First-principles data

formula	symmetry	system	observed	functional	remark	result
orthorhombic RbAsS3	Immm, No. 71	-	-	r2SCAN meta-GGA	-	cell volume per atom 29.5 Å³/atom
trigonal Hf2TaZrS8	P3m1, No. 156	-	-	vdW-DF2	-	cell volume per atom 23.8 Å³/atom
rocksalt ZrN	-	-	C44 138 GPa (295 K, neutron scattering), Poisson's ratio 0.25, Debye temperature 515 K (calorimetric, heat capacity)	r2SCAN meta-GGA	-	C44 127.2 GPa; Poisson's ratio (Hill) 0.249; longitudinal acoustic velocity (polycrystalline average) 8.116 km/s; isotropic aggregate V_S 4.692 km/s; Θ_D (elastic) 676.0 K
tetragonal Ru2NiAl2	I4mm, No. 107	-2.4% uniaxial strain along [001]	-	r2SCAN meta-GGA	-	average transverse strain 0.934 %
cubic ThBi	Pm-3m, No. 221	-	-	WC	doubtful: it includes the strain energy of another functional's geometry	energy relative to the ordered R-3m structure -303.6 meV per atom
orthorhombic CaAg2	Imma, No. 74	-2% biaxial strain in the (001) plane	-	DFT (PBEsol)	-	strain-induced change in total energy 3.740 meV per atom; average of the two in-plane principal stresses (tension taken as positive) -1.303 GPa
cubic Au12Zn3Cu	Im-3m, No. 229	-2.4% biaxial strain in the (001) plane	-	DFT (PBEsol)	doubtful: the k-mesh, or the interpolation on it, may be too coarse	electronic DOS in a window of about ±0.4 eV centered on the Fermi energy 0.308 states/eV per atom
monoclinic PtFe4Ni3	C2, No. 5	+4.5% uniaxial strain along [100], other dimensions held	-	HSE06 hybrid DFT	-	calculated energy gap 0.00 eV
orthorhombic LaHfNO2	Pmma, No. 51	-	LaHfNO2 (Pnma): band gap 3.35 eV	HSE06 hybrid DFT	-	calculated smallest direct gap 2.280 eV
trigonal MgTiN2	P3m1, No. 156	-	-	HSE06 hybrid DFT	doubtful: it includes the strain energy of another functional's geometry	enthalpy of formation -1.30 eV atom⁻¹
trigonal V2RhS4Se2	P3m1, No. 156	-	-	PBEsol+DMFT	-	maximum dynamically screened moment of a d shell in the paramagnetic state 0.516 Bohr magnetons; highest instantaneous on-site magnetic moment of the d electrons 1.831 Bohr magnetons; quasiparticle mass renormalization 1.443
tetragonal CoB	I41/amd, No. 141	-1% biaxial strain in the (001) plane	-	PBEsol+DMFT	-	maximum dynamically screened moment of a d shell in the paramagnetic state 0.165 Bohr magnetons; highest instantaneous on-site magnetic moment of the d electrons 1.411 Bohr magnetons; quasiparticle mass renormalization 1.369